Compound & Symmetry & System & Method & Remark & Result & expt. \\
\hline
PbBi2S4 & R-3m & - & HSE06 & - & calculated band gap 1.4 eV & - \\
C6MgN6O6Pb2 & No. 148 & - & PBEsol & doubtful: the cell isn't fully relaxed; without LO-TO splitting & top optical phonon 1527 cm-1 & - \\
Ca3BSbO3 & P63/mmc & - & PBEsol & - & hole mass (harmonic mean over directions) 0.595 m_e; shear modulus (Hill average) 43.53 GPa; Young's modulus (Hill average) 106.8 GPa; elastic constant C11 147.4 GPa; elastic constant C12 43.45 GPa & - \\
O3PtSr & No. 74 & +1% (100) biaxial strain & AM05 & doubtful: the gap is so narrow that the bands may be crossed or inverted & calculated band gap 0.1 eV & - \\
C2GeSi2Sn & No. 156 & - & RPA@PBEsol & doubtful: it includes the strain energy of another functional's geometry & energy of formation 0.4 eV/atom & - \\
NiPTi & No. 187 & - & PET-OMat-S (machine-learned potential) & - & elastic constant C44 91.64 GPa; Poisson's ratio (Hill average) 0.294; longitudinal speed of sound in a polycrystal 6.954 km/s; transverse speed of sound in a polycrystal 3.756 km/s; elastic Debye temperature 528.0 K & - \\
H6OsTh & No. 166 & - & r2SCAN & - & lowest optical phonon at the zone centre (negative if imaginary) 62.59 cm⁻¹; mean electronic relative permittivity 8.197; long-wavelength refractive index (mean over directions) 2.863; birefringence (extraordinary less ordinary index) 0.091 & - \\
Cs3F4Fr3H2 & No. 12 & - & PET-MAD-S 1.6 (machine-learned potential) & - & transverse speed of sound in a polycrystal 1.375 km/s; elastic Debye temperature 146.7 K & - \\
BaGa2In2 & No. 139 & - & HSE06 & - & calculated band gap 0.0 eV & - \\
CaSc2O4 & Fd-3m & - & r2SCAN & - & hole mass (harmonic mean over directions) 1.573 m_e & - \\
Al3Rh2Ta & No. 123 & - & PET-OMat-S (machine-learned potential) & - & highest zone-centre vibration of the computed cell 370.1 cm⁻¹ & - \\
BaCO3 & No. 160 & -0.5% (0001) biaxial strain & OFR2 & - & volume 14 Å³/atom & unstrained BaCO3 (Pnma): volume 15.19 Å³/atom (diffraction) \\